formula; space group; lab value; functional; remark; result
trigonal BaLu2O3; P-3m1; -; r²SCAN-L; -; density of states within about 0.2 eV of the Fermi energy 0.320 states/eV per atom
Zn4Se3Te; R3m; -; mBJ; -; direction-averaged hole mass mh (harmonic mean) 0.392 mₑ
monoclinic CdTe; Cm; CdTe (F-43m): volume = 34.01 Å³/atom (diffraction); bond-order (force field); -; average volume per atom 34 A^3/atom
NbRuIr2; P4/mmm; -; r2SCAN meta-GGA; -; "density of states within about 0.2 eV of the Fermi energy 0.632 states/eV per atom; average band velocity magnitude at EF 5.380 10⁵ m/s; orientationally averaged unscreened plasma frequency 6.180 eV; in-plane Drude plasma frequency 5.969 eV; free-carrier plasma energy in the c direction 6.581 eV; directionally averaged resistivity–mean free path product 8.004 10⁻¹⁶ Ω m²"
orthorhombic In2Al3As5; Imm2; -; r2SCAN meta-GGA; -; average volume per atom 25 A^3/atom
triclinic Mg6Se2TeS3; P1; -; r2SCAN meta-GGA; without LO-TO splitting; maximum zone-center phonon frequency (no LO-TO splitting) 342 1/cm
rhombohedral GaAl4As3N2; R3m; -; DFT (PBEsol); -; "elastic tensor component C33 208.7 GPa; elastic tensor component C44 36.45 GPa; isotropic Poisson ratio (VRH) 0.325; empirical Vickers hardness estimate 5.371 GPa; longitudinal acoustic velocity (polycrystalline average) 5.807 km/s; transverse wave speed cT in a polycrystalline solid 2.956 km/s"
marcasite-type FeSe2; Pnnm; volume = 16.58 Å³/atom (diffraction); DFT (PBEsol); -; average volume per atom 16 A^3/atom
hexagonal Ni2GaAl; P63/mmc; -; PBEsol+DMFT; -; "long-time d-shell moment in the paramagnet (maximum over sites) 0.024 μ_B; max. d-shell μ_inst 0.969 μ_B; quasiparticle mass enhancement 1.209"
cubic Ba2LuAuO6; Fm-3m; -; DFT (PBEsol); -; theoretical band gap Eg 1.6 eV
monoclinic Sc4Mn5RuSn2; C2/m; -; PET-OMat-S (machine-learned potential); -; heat of formation -0.1 eV per atom
tetragonal ZrIr2Ga; I4/mmm; -; r2SCAN meta-GGA; -; "(ρλ)_ab 66.07 10⁻¹⁶ Ω m²; ρ0 × λ (∥ c) 5.712 10⁻¹⁶ Ω m²"
trigonal Nb3VGa2C2; P3m1; -; DFT (PBEsol); -; average volume per atom 14 A^3/atom
rhombohedral Mo2SnN; R3m; -; DFT (PBEsol); doubtful: the cell is unstable against strain in DFT; "elastic tensor component C11 208.2 GPa; elastic tensor component C12 241.9 GPa; elastic tensor component C13 128.1 GPa; elastic tensor component C33 327.3 GPa; elastic tensor component C44 40.61 GPa"
rhombohedral Fe2Ni2Al; R-3m; -; DFT-LDA; -; magnetic moment 1.2 μB per atom
Co2NiCu3Sn6; R-3; -; MACE-MPA-0 (machine-learned potential); -; heat of formation -0.1 eV per atom